DFT results

With r2SCAN+U, with HSE06's ε∞, we obtain for green phase CuSm2BaO5 a total (electronic + ionic) dielectric constant of 19.1. In experiments on CuSm2BaO5 (Pnma), the static permittivity is 19.6 (ceramic, at 11.36 GHz).

With HSE, we obtain for α-bismuth sesquioxide a calculated bandgap of 3.56 eV. Experiment gives Bi2O3 (P21/c) a band gap of 2.84 eV (α, powder).

With vdW-DF-cx, we obtain for hexagonal holmium manganite (P6_3cm, No. 185) (remark: 4f moments left out) a μ_spin(Mn) of 3.03 μ_B. Experiment gives it an ordered moment of 3.5 μB (hexagonal YMnO3 type, for Mn, neutron diffraction).

Calculations on L12 Al3Li with r2SCAN+rVV10 yield an isotropic shear modulus of 50.5 GPa, an aggregate Young's modulus of 122 GPa, an isotropic Poisson ratio ν of 0.211, an elastic stiffness c11 of 148 GPa, an elastic stiffness c12 of 32.1 GPa and an elastic stiffness c13 of 32.1 GPa.

With DD-RSH-CAM with spin-orbit coupling, we obtain for cubic lutetium(III) nitride (Fm-3m, No. 225) (on the r2SCAN structure) a calculated bandgap of 0.83 eV. In experiments on it, the band gap is 1.55 eV (rock-salt).

With vdW-DF-cx, we obtain for tetragonal europium diselenide (I4/mcm, No. 140) an average volume per atom of 24.7 Å^3/atom.

With HSEsol, we obtain for BaCoF4 (Cmc21) (remark: in its own antiferromagnetic order) a net spin moment of 0.00 μB per atom.

With GGA-PBEsol, we obtain for orthorhombic neodymium ferrite (Pnma, No. 62) a unit-cell edge length a of 5.617 Å, a unit-cell parameter b of 7.686 Å and a c-axis lattice parameter of 5.385 Å. In experiments on it, a = 5.578, b = 7.764, c = 5.455 Å (295 K, powder XRD, on the paper's own axes).

Calculations on rock-salt strontium monosulfide (Fm-3m, No. 225) with B3LYP yield a total (electronic + ionic) dielectric constant of 11.2. Experimentally, it has a static permittivity of 9.4.

With r2SCAN, at 300 K with vibrations, we obtain for CaSnO3 (Pnma) an average volume per atom of 12.5 Å^3/atom. In experiments on it, the volume is 12.42 Å³/atom (diffraction).

With MS2, we obtain for monoclinic potassium hexafluoroyttrate (remark: without LO-TO splitting) a highest Γ-point phonon frequency of 459 cm-1.

With BEEF-vdW, with its ensemble's spread, we obtain for D022 Ni3V a formation energy from the elements of -0.22 eV atom⁻¹.

With SCAN, we obtain for geikielite (magnesium titanium trioxide) a formation energy from the elements of -3.29 eV atom⁻¹. Experiment gives MgTiO3 (R-3) a formation enthalpy of -1576.2 kJ/mol.

With optB86b-vdW, we obtain for WCl6 (R-3) an average volume per atom of 25.3 Å^3/atom. When WCl6 (R-3) is measured, the volume is 25.50 Å³/atom (diffraction).

With HSE, we obtain for TlAsSe2 (P21/c) (remark: it relaxed far from the starting structure) a formation energy from the elements of -0.26 eV atom⁻¹.

Calculations on perovskite YTiO3 (Pnma) with PBE0 yield an elastic stiffness c33 of 296 GPa, an elastic stiffness c44 of 66.6 GPa and an elastic stiffness c66 of 93.8 GPa.

With r2SCANh, we obtain for rock-salt BaSe (Fm-3m) a unit-cell edge length a of 6.644 Å. When it is measured, a = 6.6 Å (cubic, 298 K).

With r2SCAN+U+rVV10, we obtain for FeOCl (Pmmn) an average volume per atom of 16.4 Å^3/atom. In experiments on FeOCl (Pmmn), the volume is 16.47 Å³/atom (diffraction).

With DFT-LDA, we obtain for monoclinic EuKSiS4 (P2_1, No. 4) a calculated bandgap of 0.00 eV. As measured, it has a band gap of 1.72 eV.

With rVV10, we obtain for C15 ScAl2 (Fd-3m) a formation energy from the elements of -0.48 eV atom⁻¹. In experiments on it, the formation enthalpy is -141.6 kJ/mol (reaction calorimetry).

With GGA-PBE, we obtain for tetragonal thallium selenide iodide (P4/mnc, No. 128) a unit-cell edge length a of 9.556 Å and a c-axis lattice parameter of 10.002 Å. When Tl6SeI4 (P4/mnc) is measured, a = 9.18, c = 9.68 Å.

With GGA-PBE, we obtain for rhombohedral Fe2YbO4 (R-3m, No. 166) a P-wave velocity of 5.57 km s⁻¹, a S-wave velocity V_S of 2.71 km s⁻¹ and a T_Debye of 389 K.

Calculations on witherite (barium carbonate) (Pnma, No. 62) with HSE06+D3 yield a unit-cell edge length a of 6.332 Å, a unit-cell parameter b of 5.293 Å and a c-axis lattice parameter of 8.865 Å. When BaCO3 (Pnma) is measured, a = 6.436, b = 5.31, c = 8.912 Å (298 K, diffraction, on the paper's own axes).

With HSE, we obtain for high-temperature Ru2Ge3 an average volume per atom of 15.0 Å^3/atom. Experimentally, Ru2Ge3 (P-4c2) has a volume of 14.76 Å³/atom (diffraction).